DFT results

Crystal & Space group & Case & expt. & Functional & Volume per atom [Å³/atom] \\
\hline
Pb$_{3}$GeS$_{4}$ & #38 & - & - & MACE-MPA-0 (machine-learned potential) & 26.2 \\
WRu2Ir & P4/mmm & - & - & MS2 & 14.0 \\
TiSi2C3 & P3m1 & +0.5% biaxial strain in the (10-10) plane & - & DFT-PBEsol & 11.3 \\
Y3BiS4Se2 & Pm & - & - & PET-OMAD-S+D3(BJ) (machine-learned potential) & 24.5 \\
Nb$_{3}$CoAl$_{3}$Ga$_{2}$ & #189 & - & - & DFT-PBEsol & 15.1 \\
AgNi$_{3}$Al$_{4}$ & #65 & - & - & DFT (LDA) & 12.4 \\
In$_{2}$Al$_{2}$N$_{3}$Sb & #6 & - & - & DFT (r2SCAN) & 16.6 \\
ZrSi$_{2}$ & #63 & 3 GPa & ZrSi2 (Cmcm) at ambient pressure: volume 16.71 Å³/atom (diffraction) & MS-PBEl & 16.3 \\
ScInSb$_{2}$Se$_{6}$ & #160 & - & - & BEEF-vdW & 28.7 \\
AuZn$_{5}$ & #189 & - & - & PET-OMat-S (machine-learned potential) & 15.3 \\
1T-HfS$_{2}$ & #164 & - & - & rVV10 & 22.7 \\
SrCu$_{2}$O$_{2}$ & #141 & (001) plane strained biaxially by +0.5% & - & DFT (r2SCAN) & 14.7 \\
Zr$_{3}$TaSi$_{4}$ & #6 & - & - & DFT-PBEsol & 16.6 \\
Mg$_{3}$N$_{2}$ & #194 & (0001) plane strained biaxially by -0.75% & - & hybrid DFT (HSE06) & 12.3 \\
MgPb$_{3}$S$_{4}$ & #12 & - & - & r2SCAN+rVV10+SOC & 24.1 \\
RhPt$_{5}$ & #10 & - & - & r2SCAN+D3(BJ)-ATM & 15.0 \\
In$_{2}$AsN & #123 & 8 GPa & - & DFT (r2SCAN) & 16.9 \\
TiSiO$_{4}$ & #82 & (001) plane strained biaxially by -1% & - & DFT-PBEsol & 20.5 \\
ordered AlP$_{0.5}$As$_{0.5}$ & #26 & - & - & GFN1-xTB (tight binding) & 21.4 \\
ZrP2O6F2 & P-3m1 & +1% biaxial strain in the (0001) plane & - & DFT (LDA) & 12.9 \\
Rb$_{2}$TeO$_{3}$ & #150 & - & Rb2TeO3 (C2/m): volume 22.73 Å³/atom (diffraction) & optB86b-vdW & 22.6 \\
Ta5W & P4/mmm & - & - & r2SCAN+SOC & 17.6 \\
elpasolite Cs$_{2}$AgBiCl$_{6}$ & - & - & volume 31.43 Å³/atom (293 K, diffraction) & DFT (LDA) & 28.7 \\
GeSbTe3 & P21/m & - & - & DFT (LDA) & 29.1 \\
Ti$_{2}$InB$_{2}$ & #65 & - & - & AM05 & 12.3 \\
SnSi5C6 & P31m & - & - & PET-MAD-S 1.6 (machine-learned potential) & 11.2 \\
Fe$_{4}$HfSi$_{3}$ & #123 & (001) plane strained biaxially by -2% & - & MACE-MPA-0 (machine-learned potential) & 11.3 \\
MoCu$_{3}$ & #123 & - & - & DFT (LDA) & 12.0 \\
Na$_{2}$BaSiSe$_{4}$ & #121 & - & - & DFT (r2SCAN) & 28.1 \\
CuAg & #187 & - & - & vdW-DF3-opt1 & 14.4 \\
PtPd$_{2}$ & #164 & (0001) plane strained biaxially by +1% & - & hybrid DFT (HSE06) & 15.0 \\
CdGeAsSb & #9 & - & - & PET-OMat-S (machine-learned potential) & 29.5 \\